Within DFT-r2SCAN, a free-standing 2D crystal of ReSnS₄ is found to have a workfunction of 5.65 eV.
VMoW₂S₈ (Pmm2) was studied in PBE+D3(BJ), where its formation energy from the elements equals -0.98 eV atom⁻¹.
Within PET-MAD-S 1.6 (machine-learned potential), Ga₂ZnSe₄ (Ama2) ((001) in-plane biaxial strain of -1%) is found to have a volume per atom of 24.1 A^3/atom.
Within rVV10, BN (Fmm2) is found to have a volume per atom of 9.1 A^3/atom. In the lab, BN (F-43m) shows a volume of 5.91 Å³/atom (diffraction).
ordered HgS₀.₅Se₀.₅ (Cm) was studied in Stillinger-Weber (force field) (remark: without LO-TO splitting), where its highest phonon wavenumber at q = 0 (without LO–TO splitting) equals 338 cm-1.
Within DFT-PBEsol, Al₂O₃ (R3̄) (sheared by +4.5% between the [11̄00] and [0001] axes) is found to have a calculated energy gap of 5.66 eV. Experimentally, unstrained Al2O3 (α (corundum), R-3c) has a band gap of 9.0 eV (approximate value).
TaAlN₂O (C2/m) was studied in DFT-PBEsol, where its volume per atom equals 11.8 A^3/atom.
GaPdYO₄ (I4mm) was studied in DFT-PBE, where its formation energy from the elements equals -1.75 eV atom⁻¹.